First-principles data

Compound; Symmetry; Functional; Result; expt.
monoclinic V4Cu3S8; Cm; DFT-r2SCAN; atomic volume 16.8 Å3/atom; volume 16.02 Å³/atom (diffraction)
rhombohedral SnP3 (tin triphosphide); R-3m; optB86b-vdW; net magnetic moment μ 0.00 μB per atom; -
paraelectric lithium tantalate; -; DFT-r2SCAN; atomic volume 10.6 Å3/atom; LiTaO3 (R3c): volume 10.56 Å³/atom (diffraction)
monoclinic YTl5S4; P2/m; DD-r2SCANH with spin-orbit coupling; calculated band-gap energy 1.07 eV; -
tetragonal Ni3Tl4Cl10; I4/mmm; r2SCAN+U+rVV10; calculated band-gap energy 2.34 eV; -
hexagonal ReFeN2; P63/mmc; DFT-r2SCAN; E_f 0.03 eV/atom; -
monoclinic HgTlSeS; C2; DD-RSH-CAM with spin-orbit coupling; calculated band-gap energy 1.80 eV; -
orthorhombic KSnI3 (potassium tin iodide); Pnma; DFT-r2SCAN; "crystal density 4.29 g/cm³; formation energy with respect to competing phases 0 meV/atom; atomisation energy per atom 2.58 eV/atom"; -